First-principles data

| formula | space group | system | theory | remark | result | observed |
|---|---|---|---|---|---|---|
| Pd | Fm-3m | -2% biaxial strain in the (110) plane | GFN1-xTB (tight binding) | - | strain energy E_s 2.320 meV/atom; ⟨σ_∥⟩ (tension positive) -1.623 GPa | - |
| Sn6Mn6Hf | P6/mmm, hexagonal | spins alternating (10-11) planes | PBEsol | - | V/N 16.7 Å3/atom | - |
| Cd2CaS3 | Cmmm, orthorhombic | - | PET-OMat-S (machine-learned potential) | - | V/N 25.1 Å3/atom | - |
| vacancy-ordered double perovskite Rb2WCl6 | Fm-3m | -3% biaxial strain in the (111) plane, other dimensions held | revPBE | - | DOS within ~0.2 eV of E_F 1.382 states/eV per atom | - |
| Al2GaN3 | P3m1, trigonal | +1% biaxial strain in the (0001) plane | PBE | - | lattice parameter a 3.178 Å; c-axis lattice parameter 7.682 Å; volumetric mass density 4.095 g/cm3; mean NN distance 1.918 Å; minimum first-shell distance around Al 1.898 Å; maximum first-shell Al–neighbour separation r_max 1.933 Å | - |
| InGa3Al4N8 | Cm | +0.5% uniaxial strain along [001] | r2SCAN | - | directionally averaged hole effective mass (harmonic mean) 0.839 m_0; strain energy E_s 0.238 meV/atom; uniaxial normal stress (compression negative) 1.483 GPa | - |
| NiPtMnFe | Pmmm, orthorhombic | - | MACE-MPA-0 (machine-learned potential) | - | V/N 13.1 Å3/atom | - |
| TiWO4 | Imm2, orthorhombic | +1.2% biaxial strain in the (001) plane | PBEsol | - | maximum first-shell W–neighbour separation r_max 2.023 Å; ε_zz (z normal to the (001) plane) -2.354 % | - |
| SnZrSr2O6 | I4/m, tetragonal | +1.5% biaxial strain in the (001) plane | rSCAN | - | calculated energy gap 4.58 eV | - |
| Ge2C3 | R3m | - | LDA | - | DOS within ~0.2 eV of E_F 0.153 states/eV per atom | - |
| AlSc2InO6 | R3, rhombohedral | +1% biaxial strain in the (0001) plane | PBE | - | calculated smallest valence-to-conduction band gap at the same k-point 3.632 eV | - |
| Ti2PbSrO6 | Pmn21, orthorhombic | - | PBE | doubtful | directionally averaged hole effective mass (harmonic mean) 1.940 m_0 | - |
| simple cubic Bi | - | - | LDA | - | V/N 32.6 Å3/atom | Bi (R-3m): volume 35.38 Å³/atom (diffraction) |
| ordered NiGe0.5Si0.5 | Pmc21, orthorhombic | - | PET-OMat-S (machine-learned potential) | - | V/N 12.9 Å3/atom | - |
| BaSrTi2O6 | P4mm | - | r2SCAN | - | calculated energy gap 2.25 eV | BaSrTi2O6 (alloy, Pm-3m): band gap 3.46 eV (film, optical absorption edge) |
| Ir6YCeB4 | P6/mmm, hexagonal | - | PBE | - | DOS within ~0.4 eV of E_F 0.629 states/eV per atom; spin polarisation in the vicinity of the Fermi level 14.47 %; max. atomic spin moment m_s 0.199 μB | - |